DFT results

With r²SCAN+rVV10, we obtain for monoclinic TlF5 (Cm) a mean atomic volume of 13.7 A^3/atom.

Calculations on Tl3Pb2PuTe6 (C2/m) with r²SCAN+rVV10 yield a mean atomic volume of 34.4 A^3/atom.

With r²SCAN, we obtain for monoclinic Pd8Ag2Al (C2/m) a mean atomic volume of 15.2 A^3/atom.

With r²SCAN+rVV10, we obtain for tetragonal Sr2Pt3AuBi4 (P-4m2) a mean atomic volume of 25.8 A^3/atom.

With r²SCAN, we obtain for hexagonal Ta2Fe3Rh (P6_3/mmc) a mean atomic volume of 14.0 A^3/atom.

With r²SCAN, we obtain for tetragonal Mg2ZrAl (P4/mmm) a mean atomic volume of 19.9 A^3/atom.

With r²SCAN+rVV10, we obtain for tetragonal RbSb4F13 (I4/m) a mean atomic volume of 15.8 A^3/atom. Measurements on RbSb4F13 (I4/m) find a volume of 16.92 Å³/atom (diffraction).

With r²SCAN, we obtain for YbAlAsO (Pmc21) a mean atomic volume of 19.7 A^3/atom.

With r²SCAN, we obtain for monoclinic Sr2PdAg (P2_1/m) a mean atomic volume of 29.3 A^3/atom.

Calculations on rhombohedral Mg2Co3Ga (R-3m) with r²SCAN yield a mean atomic volume of 13.9 A^3/atom.

With r²SCAN, we obtain for Na2Au2SeS (Amm2) a mean atomic volume of 24.2 A^3/atom.

With r²SCAN, we obtain for hexagonal MgZr6Sn (P-6m2) a mean atomic volume of 22.4 A^3/atom.

With r²SCAN, we obtain for MoRh4Pt4 (I4/mmm) a mean atomic volume of 14.5 A^3/atom.

Calculations on orthorhombic Cs2HgZrSe4 (Fddd) with r²SCAN+rVV10 yield a mean atomic volume of 36.3 A^3/atom.

Calculations on triclinic MgMn2(PO4)2F2 (P-1) with r²SCAN+U yield a mean atomic volume of 11.7 A^3/atom.

Calculations on monoclinic AsN (arsenic nitride) (C2/m) with r²SCAN+rVV10 yield a mean atomic volume of 23.6 A^3/atom.

With r²SCAN, we obtain for monoclinic HgHfGeO5 (C2/c) a mean atomic volume of 14.3 A^3/atom.

With r²SCAN, we obtain for tetragonal La2TiPd3As4 (P-4m2) a mean atomic volume of 20.1 A^3/atom.

Calculations on orthorhombic LaYRhPt (Amm2) with r²SCAN yield a mean atomic volume of 23.0 A^3/atom.

Calculations on monoclinic Rb6Br2Cl3F (C2/m) with r²SCAN+rVV10 yield a mean atomic volume of 34.6 A^3/atom.

Calculations on Fr3PdF5 (P4/mbm) with r²SCAN yield a mean atomic volume of 24.4 A^3/atom.

Calculations on cubic MnCo2 (Fd-3m) with r²SCAN yield a mean atomic volume of 12.3 A^3/atom.

With r²SCAN+rVV10, we obtain for B2 europium(II) selenide a mean atomic volume of 25.5 A^3/atom. As measured, EuSe (Fm-3m) has a volume of 29.66 Å³/atom (diffraction).

With r²SCAN, we obtain for cubic La4IrIn (F-43m) a mean atomic volume of 30.7 A^3/atom.

With r²SCAN, we obtain for tetragonal K2HgO2 (I4/mmm) a mean atomic volume of 21.2 A^3/atom. Experimentally, it has a volume of 21.47 Å³/atom (diffraction).

Calculations on monoclinic KNd3Te8 (P2_1/c) with r²SCAN+rVV10 yield a mean atomic volume of 33.2 A^3/atom.

With r²SCAN, we obtain for tetragonal La2Rh3InAs4 (P-4m2) a mean atomic volume of 19.9 A^3/atom.

Calculations on RhBi2 (Pnnm) with r²SCAN+rVV10 yield a mean atomic volume of 24.5 A^3/atom. In the lab, RhBi2 (P21/c) shows a volume of 24.14 Å³/atom (diffraction).

With r²SCAN, we obtain for Y3IrC4 (C2/m) a mean atomic volume of 15.4 A^3/atom.

With r²SCAN, we obtain for Al2(SeO4)3 (Pbcn) a mean atomic volume of 12.7 A^3/atom.

With r²SCAN, we obtain for tetragonal Mg2Au2Bi (P4/mbm) a mean atomic volume of 20.6 A^3/atom.

With r²SCAN+rVV10, we obtain for Sr8CaP6 (R-3) a mean atomic volume of 29.7 A^3/atom.